Simulation summary

According to MACE-MPA-0 (machine-learned potential), tetragonal Tl2ClBr [P4/mmm] (remark: without LO-TO splitting) has a highest zone-center phonon frequency of 125 cm⁻¹.
According to vdW-DF-cx, BaCa2Sn3O9 [P4/mmm] (on the lattice of BaSr2Sn3O9) has a mean electron effective mass of 0.17 electron masses.
At the WC level, cubic SnFe2V [Fm-3m] (remark: not the ground state) shows a density of states within about 0.2 eV of the Fermi level of 1.066 states/eV per atom, a mean Fermi velocity of 1.446 10⁵ m/s, a spin polarisation near the Fermi level of 67.94 % and a largest spin moment on one atom of 0.679 μB.
According to LDA+SOC, tetragonal WSi2 [I4/mmm] has a density of states within about 0.2 eV of the Fermi level of 0.094 states/eV per atom.
According to revTPSS, orthorhombic B2Al3P2As3 [Imm2] has a hole mass (harmonic mean over directions) of 0.285 m_e.
At the SCAN level, monoclinic MoSnZr2Te8 [P2/m] (remark: not the ground state) shows a density of states within about 0.4 eV of the Fermi level of 0.412 states/eV per atom, a spin polarisation near the Fermi level of 14.20 % and a largest spin moment on one atom of 1.503 μB.
At the MACE-MPA-0 (machine-learned potential) level, Cd4SSeTe2 [Pm] (remark: without LO-TO splitting) shows a highest zone-center phonon frequency of 231 cm⁻¹.
When unstrained In2HgSe4 (I-4) is measured, the volume is 28.00 Å³/atom (diffraction). At the GGA-PBE level, defect chalcopyrite In2HgSe4 (under biaxial strain of -1.5% in the (001) plane) shows a volume of 30 Å³ per atom.
According to r2SCAN+rVV10, monoclinic Mo4S3Te5 [Cm] (under uniaxial strain of -1.2% in the [010] direction) has a computed smallest direct gap of 0.929 eV.
Experiment gives Co (Fm-3m) a Young's modulus of 199.7 GPa (β (fcc), 298 K), a C11 of 225 GPa (298 K), a C12 of 160 GPa (298 K) and a C44 of 92 GPa (298 K). Experiment gives Co (ε, hcp, P63/mmc) a shear modulus of 77.3 GPa. According to MEAM (force field), fcc Co has a shear modulus (Hill average) of 88.49 GPa, a Young's modulus (Hill average) of 230.6 GPa, an elastic constant C11 of 279.9 GPa, an elastic constant C12 of 152.4 GPa and an elastic constant C44 of 110.2 GPa.
At the GGA-PBE level, Mo3Ga [Cmmm] shows a density of states within about 0.2 eV of the Fermi level of 0.589 states/eV per atom and a mean Fermi velocity of 5.271 10⁵ m/s.
According to mBJ, trigonal Mg6Cd2S5Se3 [P3m1] (under biaxial strain of +1.5% in the (0001) plane) has a hole mass (harmonic mean over directions) of 0.629 m_e.
At the GGA-PBE level, orthorhombic NbHfGe4 [F222] shows a density of states within about 0.2 eV of the Fermi level of 0.320 states/eV per atom.
According to r²SCAN, monoclinic PtTiZr2Si4 [Pm] has a lattice constant a of 5.037 Å, a lattice constant b of 3.717 Å, a lattice constant c of 7.180 Å, a density of 6.644 g/cm³, a mean distance to the nearest neighbour of 2.493 Å and a β of the conventional cell of 91.09 °.
At the WC level, orthorhombic NbTa2Si6 [C222] (remark: doubtful: the average over energy may be far from the value at the Fermi level itself, and can even change the other way) shows a density of states within about 0.2 eV of the Fermi level of 0.372 states/eV per atom.
At the rev-vdW-DF2 level, ZnSnO2 [P4mm] (at 4 GPa) shows a computed smallest direct gap of 1.470 eV.